DFT results

| compound | space group | measured | theory | average volume per atom [Å³ per atom] |
|---|---|---|---|---|
| NaYbS₂ | R3̄m | volume = 22.07 Å³/atom (diffraction) | GGA-PBE | 22.6 |
| alpha-SnO | P4/nmm | volume = 17.46 Å³/atom (diffraction) | HSE | 18.3 |